Computed values

Q: What does rev-vdW-DF2 give for TaSnPt2Te8 (P2/m) (+1.5% biaxial strain in the (001) plane)?
A: The calculated band gap is 0.00 eV.

Q: What does PBE give for an atomically thin sheet of cadmium diiodide (biaxial in-plane strain ε = +2%)?
A: The ionization energy is 6.53 eV.

Q: What does PBE give for In$_3$AlAs$_4$ (Cm) (ε_[100] = +2%, uniaxial)?
A: The longest distance from In to its first shell of neighbours is 2.707 Å and the mean transverse strain is -0.441 %.

Q: What does HSE06@PBE give for NaLaHf$_2$O$_6$ (I-42m)?
A: The calculated band gap is 6.15 eV.

Task: estimate the PBEsol result for Nb$_3$ZrO$_8$ (I-42m) ((110) plane strained biaxially by -0.75%).
Answer: volume 10.5 Å³/atom

Q: What does PBEsol give for PdNi$_3$Si$_2$ (P-3m1) (at 3 GPa)?
A: The volume is 11.4 Å³/atom.

Q: What does PBE give for CdZrCSe (P3m1)?
A: The volume is 23.4 Å³/atom.

Q: What does revPBE give for Ce$_2$AsO$_2$ (I4/mmm)?
A: The net moment is 0.20 μB/atom.

Task: estimate the rigid-ion Morse (force field) result for MgZn$_2$O$_3$ (P3m1) ((0001) plane strained biaxially by -0.75%).
Answer: energy relative to the unstrained cell 1.012 meV/atom and mean in-plane stress, positive in tension -1.860 GPa

Q: What does PBE give for CoFe$_2$Ni (P4mm)?
A: The energy of formation is 0.02 eV/atom.

Q: What does PBE give for GaAlN$_2$ (P3m1)?
A: The mean electronic relative permittivity is 5.077, the long-wavelength refractive index (mean over directions) is 2.253 and the birefringence (extraordinary less ordinary index) is 0.038.
As measured, Al0.5Ga0.5N (alloy, P63mc) has an electronic permittivity of 4.4 (film, in the basal plane, infrared ellipsometry).

Q: What does PBE give for PbCdSSe (P3m1)?
A: The volume is 25.5 Å³/atom.

Task: estimate the rigid-ion Morse (force field) result for MgZnO2 (R-3m) (-1% uniaxial strain along [0001]).
Answer: energy relative to the unstrained cell 0.817 meV/atom and uniaxial stress, positive in tension -2.803 GPa

Q: What does HSE06 give for an atomically thin sheet of Ge$_2$PBr (biaxial in-plane strain ε = -1.2%)?
A: The calculated smallest direct gap is 1.884 eV.

Task: estimate the PET-OMat-S (machine-learned potential) result for RhPb (P6$_3$/mmc).
Answer: lowest optical phonon at the zone centre (negative if imaginary) 98.62 cm⁻¹

Task: estimate the r²SCAN result for ScTiN2 (P4/mmm).
Answer: volume 10.3 Å³/atom

Q: What does PBEsol give for Sn$_3$GeSi$_2$N$_8$ (Pm) (remark: doubtful)?
A: The energy of formation is -0.28 eV/atom.

Task: estimate the PBE0@PBE result for GaAl2P3 (Imm2) (on the lattice of GaAl2As3).
Answer: calculated smallest direct gap 3.191 eV

Task: estimate the PBEsol result for a sheet of TaMoSe4 (-1.2% biaxial strain in its plane).
Answer: work function 5.43 eV

Task: estimate the mBJ result for half-Heusler HfCoBi (F-43m).
Answer: hole mass (harmonic mean over directions) 0.361 m_e

Q: What does PBE+U give for ZrMn$_9$O$_{15}$ (Cm)?
A: The lattice constant a is 9.418 Å, the lattice constant b is 5.432 Å, the lattice constant c is 11.09 Å and the β of the conventional cell is 102.5 °.

Task: estimate the MACE-MPA-0 (machine-learned potential) result for calcium europium titanium oxide (CaEuTi₂O₆) (I4̄2m) (remark: without LO-TO splitting).
Answer: top optical phonon 757 cm-1

Q: What does HSE06@PBE give for tin(IV) oxide (P6$_2$22)?
A: The calculated band gap is 3.67 eV.
In the lab, SnO2 (rutile, P42/mnm) shows a band gap of 3.8 eV (powder, UV-vis-NIR diffuse reflectance).

Task: estimate the SevenNet-l3i5+D3(BJ) (machine-learned potential) result for PCl3 (P63).
Answer: volume 30.1 Å³/atom

Task: estimate the r²SCAN result for tetragonal tungstia (P4/nmm).
Answer: calculated smallest direct gap 0.943 eV
In experiments on WO3 (P21/c), the smallest direct gap is 3.5 eV (direct optical gap, photoelectrochemical).

Task: estimate the PBEsol result for LuGaPAs (Pmm2) ((010) plane strained biaxially by -0.8%).
Answer: lowest optical phonon at the zone centre (negative if imaginary) 43.57 cm⁻¹

Q: What does LDA give for M'-type yttrium orthotantalate ((100) plane strained biaxially by -3%)?
A: The calculated smallest direct gap is 4.308 eV.
Experimentally, unstrained YTaO4 (C2/c) has an optical gap of 5.0 eV (single crystal, absorption edge from Tauc plots of polarized transmittance).

Task: estimate the PBEsol result for CdHgZn3S5 (R3m).
Answer: energy of formation -0.61 eV/atom

Task: estimate the PBE result for tetragonal perovskite barium metatitanate.
Answer: volume 13.4 Å³/atom
In experiments on it, the volume is 12.86 Å³/atom (diffraction).

Task: estimate the LDA result for V$_2$WNb$_2$C$_5$ (R-3m) ((0001) plane strained biaxially by +2%).
Answer: density of states within about 0.2 eV of the Fermi level 0.519 states/eV per atom

Q: What does rev-vdW-DF2 give for GeBi$_2$Sb$_2$Te$_7$ (P-3m1) ((0001) plane strained biaxially by +1%)?
A: The energy relative to the unstrained cell is 1.214 meV/atom and the mean in-plane stress, positive in tension is 0.654 GPa.

Q: What does PBEsol give for metallic silver (Fm-3m)?
A: The density of states within about 0.2 eV of the Fermi level is 0.263 states/eV per atom, the mean Fermi velocity is 14.16 10⁵ m/s, the shear modulus (Hill average) is 34.57 GPa, the Young's modulus (Hill average) is 94.62 GPa, the elastic constant C12 is 107.9 GPa and the elastic constant C44 is 52.84 GPa.
Experimentally, Ag (Fm-3m) has a shear modulus of 30.3 GPa (fcc), a Young's modulus of 82.7 GPa (isotropic), a C12 of 93.4 GPa (A1, single crystal, 298 K, adiabatic) and a C44 of 46.1 GPa (A1, single crystal, 298 K, adiabatic).